{"compound": "Heusler MnPd₂Sn", "method": "LDA", "average volume per atom [Å3/atom]": 15.4, "experimental value": "volume = 16.25 Å³/atom (diffraction)"}
{"compound": "AlScZr₂", "space_group": "P4mm", "method": "GGA-PBEsol", "heat of formation [eV/atom]": -0.22}
{"compound": "Ti₂TaRe₃", "space_group": "P3m1", "method": "r²SCAN", "heat of formation [eV/atom]": -0.37}
{"compound": "Sr2CaSSe2", "space_group": "C2/c", "method": "GGA-PBEsol", "polycrystalline longitudinal sound velocity [km/s]": 4.742, "polycrystalline shear wave velocity [km/s]": 2.797, "Debye temperature derived from elastic moduli [K]": 306.8}
{"compound": "LiZrRhGe", "space_group": "F4̄3m", "method": "GGA-PBEsol", "compression modulus [GPa]": 148}
{"compound": "WZnAl₂", "space_group": "I4̄m2", "system": "under biaxial strain of +1% in the (001) plane", "method": "r²SCAN", "density of electronic states g(E) within roughly 0.2 eV on either side of the Fermi level [states/eV per atom]": 0.125, "strain energy E_s [meV/atom]": 3.331, "mean biaxial stress (tension positive) [GPa]": 3.595}
{"compound": "Rb₂TlGaSe₆", "space_group": "Cm", "method": "r²SCAN", "remark": "without LO-TO splitting", "maximum zone-center phonon frequency (no LO-TO splitting) [cm-1]": 174}
{"compound": "Zr₆NiIn₂", "space_group": "P6̄2m", "method": "PET-OMat-S (machine-learned potential)", "average volume per atom [Å3/atom]": 21.6}
{"compound": "LuO₃", "space_group": "Cmcm", "method": "r²SCAN", "average volume per atom [Å3/atom]": 11.2}
{"compound": "Nb₂MoZn", "space_group": "P4/mmm", "system": "uniaxial strain ∥ [110]: -2.25%, transverse dimensions constant", "method": "GGA-PBEsol", "remark": "doubtful", "Fermi velocity averaged over the Fermi surface [10⁵ m/s]": 4.264}
{"compound": "I₂Br", "space_group": "C2", "method": "r2SCAN+rVV10", "computed minimum vertical band gap [eV]": 1.727}
{"compound": "Ni3Sn-type MoRh₃", "method": "HSE12s", "density of electronic states g(E) within roughly 0.2 eV on either side of the Fermi level [states/eV per atom]": 0.626}
{"compound": "GaSiS", "space_group": "R3̄m", "method": "rev-vdW-DF2", "volumetric mass density [g/cm3]": 3.318, "mean NN distance [angstrom]": 2.359, "a-axis lattice constant [angstrom]": 3.729, "unit cell dimension c [angstrom]": 32.38, "mean distance between the silicon site and the 4 closest atoms [angstrom]": 2.334}
{"compound": "ferroelectric LiNbO3", "space_group": "R3c", "system": "+2% biaxial strain in the (0001) plane, other dimensions held", "method": "GGA-PBEsol", "total (electronic + ionic) dielectric constant": 41.4, "experimental value": "unstrained LiNbO3 (R3c): static permittivity = 28 (single crystal, 298 K, component along modulating field)"}
{"compound": "CuTlSe2", "space_group": "P-4m2", "method": "GGA-PBEsol", "compression modulus [GPa]": 56}
{"compound": "ordered InP₀.₂As₀.₄Sb₀.₄", "space_group": "R3m", "method": "GGA-PBEsol", "Debye temperature derived from elastic moduli [K]": 220.7}